First-principles data

When tetragonal MnAlSi (space group #107) is calculated with rVV10, the cell volume per atom is 12.2 Å³ per atom. We ran DFT-PBEsol on orthorhombic BaAg<sub>2</sub>HfSe<sub>4</sub> (space group #23) and found that its cell volume per atom is 26.9 Å³ per atom. We ran PET-OMat-S (machine-learned potential) on L12 CoPt<sub>3</sub> and found that its cell volume per atom is 14.6 Å³ per atom. As measured, CoPt3 (Pm-3m) has a volume of 14.06 Å³/atom (diffraction). We ran MACE-MPA-0 (machine-learned potential) on tetragonal BaPbCu<sub>4</sub>O<sub>4</sub> (space group #119) and found that its cell volume per atom is 16.2 Å³ per atom. When tetragonal Co<sub>2</sub>PdAl<sub>3</sub> (space group #123) is calculated with SevenNet-l3i5 (machine-learned potential), the cell volume per atom is 12.6 Å³ per atom. When Hf2Ge (space group I4/mcm) is calculated with DFT-r2SCAN, the cell volume per atom is 19.2 Å³ per atom. When In2BiTe (space group Cmcm) is calculated with DFT-PBEsol, the cell volume per atom is 32.2 Å³ per atom. We ran rev-vdW-DF2 on Sb3Se4 (space group C2/m) and found that its cell volume per atom is 26.9 Å³ per atom. When monoclinic C<sub>3</sub>N<sub>2</sub>H<sub>4</sub>I (space group #12) is calculated with r2SCAN+D3(BJ), the cell volume per atom is 12.5 Å³ per atom. When monoclinic ordered In<sub>2</sub>Se<sub>0.5</sub>S<sub>0.5</sub> (space group #12) is calculated with DFT-r2SCAN, the cell volume per atom is 25.9 Å³ per atom. We ran DFT-r2SCAN on SnSO (space group P213) and found that its cell volume per atom is 15.7 Å³ per atom. When TaMoSi (space group Ima2) is calculated with PET-OMat-S (machine-learned potential), the cell volume per atom is 15.4 Å³ per atom. We ran SevenNet-0 (machine-learned potential) on SrNiSn2 (space group P21/m) and found that its cell volume per atom is 24.9 Å³ per atom. We ran DFT-r2SCAN on monoclinic Fe<sub>2</sub>Ni<sub>3</sub> (space group #12) and found that its cell volume per atom is 11.1 Å³ per atom. We ran PET-OMat-S (machine-learned potential) on monoclinic Zn<sub>3</sub>SSe<sub>2</sub> (space group #9) and found that its cell volume per atom is 22.4 Å³ per atom. We ran PET-MAD-S 1.6 (machine-learned potential) on YZn4Ga2 (space group Cmmm) and found that its cell volume per atom is 16.8 Å³ per atom. When cubic Mo<sub>12</sub>CoIr<sub>3</sub> (space group #202) is calculated with DFT-r2SCAN, the cell volume per atom is 15.2 Å³ per atom. We ran PET-OMAD-S (machine-learned potential) on orthorhombic AgPdPb<sub>8</sub> (space group #21) and found that its cell volume per atom is 27.8 Å³ per atom. When tetragonal V<sub>8</sub>O (space group #136) is calculated with DFT-PBEsol, the cell volume per atom is 12.1 Å³ per atom. When In4Sb3P (space group P-43m) is calculated with DFT-r2SCAN, the cell volume per atom is 32.7 Å³ per atom. We ran PET-OMat-S (machine-learned potential) on monoclinic NbV<sub>2</sub>Cr (space group #12) and found that its cell volume per atom is 14.3 Å³ per atom. We ran MACE-MPA-0 (machine-learned potential) on orthorhombic Hf<sub>5</sub>VAg<sub>4</sub> (space group #65) and found that its cell volume per atom is 19.3 Å³ per atom. We ran DFT-r2SCAN on tetragonal Al<sub>3</sub>B<sub>2</sub>As<sub>5</sub> (space group #119) and found that its cell volume per atom is 19.0 Å³ per atom. When monoclinic V<sub>4</sub>Mo<sub>5</sub> (space group #12) is calculated with DFT-PBEsol, the cell volume per atom is 14.2 Å³ per atom. We ran DFT-r2SCAN on tetragonal NaAlSe<sub>2</sub> (space group #122) and found that its cell volume per atom is 26.2 Å³ per atom. When NaAlSe2 (C2/c) is measured, the volume is 24.88 Å³/atom (diffraction). We ran DFT-r2SCAN on Ag13In2 (space group P-1) and found that its cell volume per atom is 17.9 Å³ per atom. We ran MACE-MPA-0 (machine-learned potential) on MnSn4Te4Se (space group I4) and found that its cell volume per atom is 30.4 Å³ per atom. When rhombohedral CoNiSn<sub>4</sub> (space group #166) is calculated with DFT-r2SCAN, the cell volume per atom is 19.6 Å³ per atom. We ran DFT-PBEsol on tetragonal Co<sub>4</sub>PtNi<sub>4</sub> (space group #139) and found that its cell volume per atom is 11.0 Å³ per atom. We ran DFT-r2SCAN on Zn8N4H3F (space group C222) and found that its cell volume per atom is 10.5 Å³ per atom. When rhombohedral LaOH (space group #166) is calculated with DFT-PBEsol, the cell volume per atom is 15.3 Å³ per atom. We ran DFT-r2SCAN on monoclinic Rb<sub>4</sub>AuBr<sub>2</sub>Cl (space group #10) and found that its cell volume per atom is 40.3 Å³ per atom.